According to r2SCAN, B20 CoGe (space group P213) (at 4 GPa) has a V/N of 11.7 A^3/atom.

At the MACE-MPA-0 (machine-learned potential) level, ZrGeSi2O8 (space group P3m1, No. 156) shows a formation energy per atom of -2.63 eV/atom.

According to PBE, CaCdCoAs2 (space group I-4m2) has a density of 5.870 g/cm^3, an average nearest-neighbour interatomic distance of 2.740 angstrom, an a-axis lattice constant of 4.041 angstrom, a unit cell dimension c of 12.52 angstrom and an average Cd-site bond length (4 nearest neighbors) of 2.623 angstrom.

When unstrained InBi (P4/nmm) is measured, the volume is 29.88 Å³/atom (diffraction). At the PBEsol level, InBi (indium monobismuthide) (space group Pmmn, No. 59) (biaxially strained by -2% in the (001) plane) shows a V/N of 28.5 A^3/atom.

At the r²SCAN+rVV10 level, VNbCB (space group R3m, No. 160) (ε_[0001] = +3%, uniaxial) shows a computed band gap of 0.00 eV.

At the SevenNet-0 (machine-learned potential) level, Zn2Al2O5 (space group P63/mmc, No. 194) shows a minimum optical phonon frequency ω_min at the Γ point (imaginary modes negative) of 40.32 cm-1.

According to LDA, ZrSSe (space group P3m1, No. 156) has a formation energy per atom of -1.54 eV/atom.

Experimentally, Se (P3121) has a Debye temperature of 152 K. Experimentally, Se (amorphous) has a longitudinal speed of sound of 1.84 km/s (ultrasonic) and a transverse speed of sound of 0.96 km/s (290 K). According to MACE-MPA-0 (machine-learned potential), Se (elemental selenium) (space group Pm-3m, No. 221) has a polycrystalline P-wave velocity of 3.948 km/s, a transverse elastic wave velocity in the polycrystal of 1.603 km/s and an elastic Debye temperature θ_D of 188.7 K.

At the PBE level, Cu2HgSiO4 (space group P-3m1, No. 164) shows a V/N of 12.6 A^3/atom.

According to r2SCAN, a sheet of WVS2Te2 (+3% biaxial strain in its plane) (remark: doubtful) has a work function φ of 4.81 eV.

At the PBE level, Nb2P5 (space group Pnma) (-0.5% biaxial strain in the (001) plane) shows a V/N of 15.9 A^3/atom.

According to PBE, BaSrZr2O6 (space group Pmm2) (+1.5% biaxial strain in the (001) plane, other dimensions held) (remark: doubtful) has a harmonic mean of the directional hole effective masses of 1.511 m_0.

According to PBE, Cd2Sb2O7 (cadmium pyroantimonate) (space group Fd-3m, No. 227) has a computed band gap of 0.58 eV.

When BaTiO3 (P4mm) is measured, the smallest direct gap is 3.05 eV (298 K, optical absorption). According to GW (G0W0@PBE), tetragonal perovskite barium titanium oxide has a computed minimum direct energy gap of 3.724 eV.

Experiment gives Mg2GeO4 (spinel, Fd-3m) an optical gap of 5.1 eV (film, spectroscopic ellipsometry). According to HSE06@PBE, Mg2GeO4 (magnesium orthogermanate) (space group P-3m1, No. 164) (ε_[11-20] = +1.6%, uniaxial) has a computed minimum direct energy gap of 5.387 eV.

At the PET-OMat-S (machine-learned potential) level, Mn2PtNi5 (space group P4/mmm, No. 123) (ε_[100] = -2%, uniaxial) shows a strain energy per atom of 2.208 meV atom⁻¹ and a uniaxial stress (+ tensile, − compressive) of -2.896 GPa.

According to PBE, GaAl3B2As6 (space group Cm, No. 8) has a harmonic mean of the directional hole effective masses of 0.205 m_0.

At the EAM (force field) level, FeCo2Ni (space group P4mm, No. 99) shows a C44 of 106.3 GPa, a polycrystalline Poisson's ratio ν (Hill average) of 0.338, a polycrystalline P-wave velocity of 5.256 km/s, a transverse elastic wave velocity in the polycrystal of 2.597 km/s and an elastic Debye temperature θ_D of 388.1 K.

At the PBEsol+D3(BJ) level, Cd2Zn6S7Se (space group Cm) shows an effective mass of electrons of 0.16 m_0.

At the LDA level, Al6AsSb5 (space group P3m1, No. 156) shows a density of 4.221 g/cm^3, an average nearest-neighbour interatomic distance of 2.599 angstrom, an a-axis lattice constant of 4.281 angstrom, a unit cell dimension c of 20.96 angstrom and an average Al-site bond length (4 nearest neighbors) of 2.622 angstrom.

At the PBE level, Pb4HgS4Se (space group Cm) shows a formation energy per atom of -0.55 eV/atom.

At the PBE level, LiMnAsO4 (lithium manganese arsenate) (space group I-4, No. 82) (ε_[001] = +1.6%, uniaxial) shows an a-axis lattice constant of 4.944 angstrom, a unit cell dimension c of 8.079 angstrom, a density of 3.377 g/cm^3, an average nearest-neighbour interatomic distance of 1.819 angstrom, a shortest center-to-vertex distance in the O coordination polyhedron of 1.728 angstrom and a largest O–ligand distance in the first coordination shell of 1.728 angstrom.

At the PW91 level, a 2D slab of InTe (indium(II) telluride) (biaxially strained in plane by +2%) (remark: without LO-TO splitting) shows a highest optical phonon frequency at Γ of 191 cm-1.

According to PBE, MnRh2O4 (space group Fd-3m, No. 227) has a largest on-site spin moment of 3.780 μ_B.